Simulation summary

Task: estimate the r2SCAN+D4 result for Ga2Se5 (space group C2/m).
Answer: shear modulus μ 15 GPa and modulus of elasticity 36 GPa

Task: estimate the r2SCAN result for Li3NaGeO4 (space group I4/m).
Answer: shear modulus μ 22.7 GPa and modulus of elasticity 61.6 GPa

Task: estimate the r2SCAN+rVV10 result for HgAgS (space group C2/m).
Answer: shear modulus μ 8 GPa and modulus of elasticity 22 GPa

Q: What does PBEsol give for Zr7In3N2 (space group Cmmm)?
A: The shear modulus μ is 50 GPa and the modulus of elasticity is 133 GPa.

Q: What does r2SCAN give for NdCa2SbO6 (space group P21/c)?
A: The shear modulus μ is 68.6 GPa and the modulus of elasticity is 177 GPa.

Q: What does r2SCAN+rVV10 give for defect chalcopyrite mercury thiogallate?
A: The shear modulus μ is 23 GPa and the modulus of elasticity is 60 GPa.

Q: What does r2SCAN give for MnPd2 (space group Pnma)?
A: The shear modulus μ is 61 GPa and the modulus of elasticity is 161 GPa.

Q: What does r2SCAN give for NiAsO3 (space group P1)?
A: The shear modulus μ is 49 GPa and the modulus of elasticity is 126 GPa.

Q: What does r2SCAN give for Er2CuGa3 (space group P3m1)?
A: The shear modulus μ is 63 GPa and the modulus of elasticity is 152 GPa.

Q: What does r2SCAN give for TaScN2 (space group P63/mmc)?
A: The shear modulus μ is 212 GPa and the modulus of elasticity is 512 GPa.

Q: What does r2SCAN give for NiSmSi3 (space group Cmmm)?
A: The shear modulus μ is 93 GPa and the modulus of elasticity is 223 GPa.

Task: estimate the r2SCAN+rVV10 result for Mg2Ca6O (space group Fm-3m).
Answer: shear modulus μ 15 GPa and modulus of elasticity 38 GPa

Task: estimate the r2SCAN result for Ni2Co7 (space group P-31m).
Answer: shear modulus μ 100 GPa and modulus of elasticity 260 GPa

Task: estimate the r2SCAN result for In2Mg4La (space group Pnnm).
Answer: shear modulus μ 30 GPa and modulus of elasticity 74 GPa

Q: What does r2SCAN give for Ni5SrAs3 (space group Cmcm)?
A: The shear modulus μ is 56 GPa and the modulus of elasticity is 148 GPa.

Q: What does r2SCAN give for Ti6Sn2As (space group P-62m)?
A: The shear modulus μ is 57 GPa and the modulus of elasticity is 148 GPa.

Task: estimate the r2SCAN+rVV10 result for layered perovskite distrontium iridium tetroxide.
Answer: shear modulus μ 55 GPa and modulus of elasticity 146 GPa

Q: What does r2SCAN give for Co11ZnGa24 (space group I4/mmm)?
A: The shear modulus μ is 64 GPa and the modulus of elasticity is 165 GPa.

Task: estimate the r2SCAN result for Ir6MnRe (space group P-6m2).
Answer: shear modulus μ 180 GPa and modulus of elasticity 458 GPa

Q: What does r2SCAN give for FeHf5Sb2 (space group I4/mcm)?
A: The shear modulus μ is 58 GPa and the modulus of elasticity is 149 GPa.

Task: estimate the r2SCAN result for NbH (niobium monohydride) (space group Cmme).
Answer: shear modulus μ 71 GPa and modulus of elasticity 188 GPa

Task: estimate the r2SCAN result for TiLaNaO4 (space group P4/nmm) (no spin).
Answer: shear modulus μ 55.2 GPa and modulus of elasticity 144 GPa

Task: estimate the PBEsol result for In4Hf3 (space group P4/mbm).
Answer: shear modulus μ 41 GPa and modulus of elasticity 106 GPa

Q: What does r2SCAN give for Al7Mg5O16 (space group P2/m)?
A: The shear modulus μ is 88 GPa and the modulus of elasticity is 228 GPa.

Task: estimate the r2SCAN result for Ir3SrB2 (space group P6/mmm).
Answer: shear modulus μ 138 GPa and modulus of elasticity 347 GPa

Task: estimate the r2SCAN result for V15SbP64 (space group C2).
Answer: shear modulus μ 61 GPa and modulus of elasticity 147 GPa

Q: What does PBEsol give for MnNi4 (space group I4/m)?
A: The shear modulus μ is 101 GPa and the modulus of elasticity is 260 GPa.
In the lab, MnNi4 (alloy, Fm-3m) shows a Young's modulus of 191 GPa (nanoindentation).

Task: estimate the r2SCAN result for Ca3Al2O6 (tricalcium aluminate) (space group P1).
Answer: shear modulus μ 37 GPa and modulus of elasticity 93 GPa
In experiments on Ca3Al2O6 (Pa-3), the Young's modulus is 145 GPa.

Task: estimate the r2SCAN+rVV10 result for maslovite (PtBiTe).
Answer: shear modulus μ 39 GPa and modulus of elasticity 104 GPa

Task: estimate the r2SCAN+rVV10 result for BiSbS3 (space group Pnma).
Answer: shear modulus μ 19 GPa and modulus of elasticity 48 GPa

Task: estimate the r2SCAN result for Sc6La17BaO36 (space group P1).
Answer: shear modulus μ 42 GPa and modulus of elasticity 112 GPa

Q: What does r2SCAN give for In2Pd3As (space group Cmcm)?
A: The shear modulus μ is 28 GPa and the modulus of elasticity is 77 GPa.